Ta2Nb2C3Si [R3m] by PET-OMAD-S (machine-learned potential) -> energy of formation -0.6 eV/atom
CdBe3Se2Te2 [Pm] by PET-OMAD-S (machine-learned potential) -> bulk modulus 60 GPa
Zn4S2SeTe [P3m1] by DFT (PBE) -> elastic Debye temperature 278.3 K
AlVC2 [P3m1] by DFT (PBEsol) -> density of states within about 0.4 eV of the Fermi level 0.360 states/eV per atom, spin polarisation near the Fermi level 10.28 %, largest spin moment on one atom 0.241 μB
Si5GeN8 [Pm] by GFN1-xTB (tight binding) -> hole mass (harmonic mean over directions) 1.679 m_e
cubic SrTiO3, ε_biax = -2.4% in the (110) plane by GW (G0W0@PBE) -> calculated band gap 3.2 eV; vs experiment: unstrained SrTiO3 (perovskite, Pm-3m): band gap = 3.3 eV
MnPtIn [P63/mmc] by DFT-LDA -> net moment 1.3 μB/atom
TaNbO4 [Cmmm] by SevenNet-0 (machine-learned potential) -> lowest optical phonon at the zone centre (negative if imaginary) 65.51 cm⁻¹
TaMoS2Se2, 2D slab by WC -> work function 5.0 eV
SnSi3 [P-4m2] by DFT-LDA (remark: doubtful: the gap is so narrow that the bands may be crossed or inverted) -> calculated smallest direct gap 0.404 eV
YIn5N6 [C2/m], in the unit cell of YSc5N6 by DFT (PBE) -> mean electron mass 0.12 m_e
HfSi2O6 [C222], +5.4% shear strain between [100] and [010] by DFT (PBE) -> calculated band gap 5.1 eV
Cs3CrGe2O7 [C2/c] by PBE+U -> net moment 0.0 μB/atom
MgZnSeTe [Pmm2], ε_biax = +1% in the (001) plane by WC -> volume 28 Å³/atom
Ge2In2Te5 [P-3m1] by rev-vdW-DF2 -> volume 29 Å³/atom
Ag3In [P-3m1] by r2SCAN meta-GGA -> volume 19 Å³/atom; vs experiment: Ag3In (Pm-3m): volume = 17.79 Å³/atom (diffraction)
Ca2ZrTiO6 [P4/mmm], in the unit cell of Pb2ZrTiO6 by DFT (PBEsol) -> bulk modulus 146 GPa
wurtzite MgO, ε_biax = +3% in the (11-20) plane by PET-OMat-S (machine-learned potential) -> volume 13 Å³/atom; vs experiment: unstrained MgO (Fm-3m): volume = 9.28 Å³/atom (77 K, diffraction)
RbKCa2F6 [Fm-3m], under uniaxial strain of +1% in the [001] direction by WC -> calculated band gap 6.5 eV
TaCu [P-6m2] by DFT (PBEsol) -> density of states within about 0.2 eV of the Fermi level 0.616 states/eV per atom, mean Fermi velocity 4.836 10⁵ m/s
HfMo2N3 [P-3m1] by SevenNet-0 (machine-learned potential) (remark: doubtful: it relaxed to a cell whose proportions differ from the given one's by over 8%) -> volume 11 Å³/atom
SrHfO3 [Imma] by DFT (PBE) -> density 7.504 g/cm³, mean distance to the nearest neighbour 2.177 Å, lattice constant a 5.824 Å, lattice constant b 8.183 Å, lattice constant c 5.834 Å, shortest distance from Hf to another atom 2.087 Å; vs experiment: SrHfO3 (orthorhombic perovskite, Pnma): density = 7.6 g/cm³
AuIn3 [C2/m], ε_biax = -2.25% in the (001) plane by DFT (PBEsol) (remark: doubtful) -> mean Fermi velocity 9.844 10⁵ m/s, energy relative to the unstrained cell 3.991 meV/atom
chalcopyrite ZnSiP2 [I-42d] by DFT (PBEsol) -> mean electron mass 0.34 m_e; vs experiment: electron mass = 0.11 m_e (300 K, Hall effect)